[DFT (PBEsol)] cubic ordered Mg0.5Zn0.5Sc2S4 in F-43m: directional harmonic mean hole mass ⟨1/mh*⟩⁻¹ = 0.476 m_0, ΔE_mix vs. Fd-3m MgSc2S4 and Fd-3m ZnSc2S4 = 2.271 meV per atom
[rev-vdW-DF2] trigonal Sc2Ge2S5 in P-3m1, atomically thin sheet, number of layers: 2: valence band maximum below the vacuum level = 6.19 eV
[PBE0@PBE] (110)-oriented orthorhombic Al2InN3 surface in Cmc21, film 14.7 angstroms in thickness: EA = 3.07 eV
[DFT (PBE)] triclinic MoTaW12 in P-1: V/N = 16.3 Å³ per atom
[DFT (PBE)] (100)-oriented monoclinic AlGaS3 surface in C2/m, film 15.1 angstroms in thickness: mean nearest-neighbor separation = 2.332 Å, film thickness (nucleus to nucleus) = 13.04 Å, minimum atomic pair distance r_min = 2.279 Å
[PET-MAD-S 1.6 (machine-learned potential)] tetragonal GaNaTe2 in I4/mcm: bulk modulus B = 25 GPa
[DFT-LDA] orthorhombic NaGe3P3 in Pmc21, neutral Ge monovacancy (next to 1 Ge and 3 P), 28 atoms per supercell, pure elements as reference (remark: doubtful: it includes the strain energy of another functional's geometry): formation enthalpy = 2.20 eV
[DFT (PBEsol)] (100)-oriented orthorhombic AuAgS surface in Cmcm, film 8.9 angstroms in thickness: theoretical Eg^dir = 1.077 eV
[DFT (PBEsol)] SnC in Pnnm, (001) surface, 7.1 Å film: mean nearest-neighbor separation = 1.812 Å, film thickness (nucleus to nucleus) = 5.950 Å, minimum atomic pair distance r_min = 1.314 Å
[MACE-MPA-0 (machine-learned potential)] monoclinic AuCoAs2S2 in P21: lowest zone-center optical phonon frequency (negative if imaginary) = 82.99 1/cm
[PBE+D3(BJ)] monoclinic TaHf3S3Se5 in Pm, atomically thin sheet, number of layers: 2: cleavage energy = 0.47 J m-2
[DFT (PBEsol)] TiNbCN in P4/mmm, (110) surface, 8.7 Å film: E_vac − EF = 3.41 eV
[DFT (PBEsol)] orthorhombic VGaLiS4 in Imma: lattice parameter a = 6.714 Å, lattice parameter b = 7.197 Å, c-axis length = 10.41 Å, crystallographic density Dx = 3.377 g/cm^3, mean nearest-neighbor separation = 2.360 Å, mean V–neighbor distance (6 nearest neighbors) = 2.368 Å
[DFT (PBEsol)] SbTe2I in Pmma: mean density of states in a window of roughly ±0.2 eV centred on EF = 0.323 states/eV per atom
[PBEsol+D3(BJ)] tetragonal ordered Mg0.25Zn0.75O in I-42m, In substituting for Zn (site 2 of 2), 1-in-12 replacement (remark: doubtful: it includes the strain energy of another functional's geometry): energy of substitution = 0.80 eV
[LAK] monoclinic sodium sulfhydrate (NaHS) in P21/m, neutral native H interstitial, 36 atoms per supercell, pure elements as reference (remark: doubtful: it includes the strain energy of another functional's geometry): formation enthalpy = 2.14 eV
[PBE+D3] GaAlN2 in P3m1, (11-20) surface, 4.7 Å film: EA = 3.83 eV
[DFT (PBE)] (110)-oriented monoclinic Ga4GeS8 surface in C2/m, film 7.0 angstroms in thickness (remark: doubtful: the cells may differ in a second way, such as a distortion that only some of them made, so their differences needn't come from the stated change): surface energy = -0.05 J m-2
[DFT (PBE)] (010)-oriented monoclinic ordered TiSi0.5Ge0.5 surface in C2/m, film 7.3 angstroms in thickness (remark: doubtful: it includes the strain energy of another functional's geometry): surface energy = 1.51 J m-2
[DFT (r2SCAN)] (100)-oriented tetragonal CoLaSi surface in P4/nmm, film 6.0 angstroms in thickness: mean density of states in a window of roughly ±0.2 eV centred on EF = 0.847 states/eV per atom
[DFT (PBEsol)] orthorhombic Ge2N2O in Cmc21: V/N = 13.9 Å³ per atom; vs experimental value: volume 13.68 Å³/atom (diffraction)
[DFT-LDA] (001)-oriented rock-salt hafnium(IV) carbide surface, film 7.0 angstroms in thickness: E_vac − EF = 4.26 eV; vs experimental value: HfC (Fm-3m): work function 3.4 eV
[RPBE] Al5N2P2As in R3m, (11-20) surface, 5.4 Å film: valence band maximum below the vacuum level = 4.94 eV
[DFT (PBEsol)] rutile-type vanadium difluoride: V/N = 12.1 Å³ per atom; vs experimental value: volume 12.44 Å³/atom (diffraction)